monoclinic SiGeF$_{8}$ (C2/m)
functional: PBE+D3
remark: doubtful: it relaxed to a cell whose proportions differ from the given one's by over 8%
calculated smallest direct gap: 4.340 eV

tetragonal Pb$_{4}$SnS$_{3}$Te$_{2}$ (I4mm), +1.5% equibiaxial strain in (001)
functional: DFT-LDA
lattice constant a: 4.365 Å
lattice constant c: 30.07 Å
density: 7.529 g/cm³
mean distance to the nearest neighbour: 2.893 Å
shortest distance from Pb to its first shell of neighbours: 2.835 Å
longest distance from Pb to its first shell of neighbours: 3.337 Å

monoclinic Ta$_{2}$O$_{4}$Se (C2/m), under 6 GPa pressure
functional: GGA-PBE
density of states within about 0.2 eV of the Fermi level: 0.220 states/eV per atom

trigonal Te (P3$_{2}$21), under uniaxial strain of +0.8% in the [11$\bar{2}$0] direction
functional: PET-OMAD-S+D3(BJ) (machine-learned potential)
remark: doubtful
volume: 29.7 Å³ per atom
experiment: unstrained Te (P3121): volume 33.99 Å³/atom (diffraction)

cryolite-type Na$_{3}$YF$_{6}$ (P2$_{1}$/c)
functional: r2SCAN meta-GGA
remark: doubtful
hole mass (harmonic mean over directions): 8.579 m_e

tetragonal ScTaO$_{4}$ (P$\bar{4}$m2), under 3 GPa pressure
functional: GGA-PBEsol
change in volume: -1.473 %

tetragonal Fe$_{3}$Ni$_{2}$ (P4/mmm), +1% equibiaxial strain in (001)
functional: PET-OMat-S (machine-learned potential)
energy relative to the unstrained cell: 1.443 meV/atom
mean in-plane stress, positive in tension: 1.992 GPa

InSe (Pnnm), on the lattice of InS
functional: MACE-MPA-0 (machine-learned potential)
lowest optical phonon at the zone centre (negative if imaginary): 28.76 cm⁻¹

tetragonal ZrSi$_{5}$N$_{8}$ (I$\bar{4}$), +0.75% equibiaxial strain in (001)
functional: HSE06@PBE
calculated smallest direct gap: 4.870 eV

hexagonal La2O2S (P-3m1), +6.75% shear strain between [11-20] and [1-100]
functional: GW (G0W0@PBE)
calculated smallest direct gap: 4.892 eV

trigonal MgCdO$_{2}$ (P3m1)
functional: GGA-PBEsol
shear modulus (Hill average): 28.73 GPa
Young's modulus (Hill average): 79.15 GPa
elastic constant C11: 138.8 GPa
elastic constant C12: 82.57 GPa
elastic constant C13: 87.58 GPa

orthorhombic CdZn$_{9}$ (Amm2), +1.5% equibiaxial strain in (001)
functional: SevenNet-0 (machine-learned potential)
energy relative to the unstrained cell: 0.686 meV/atom
mean in-plane stress, positive in tension: 0.410 GPa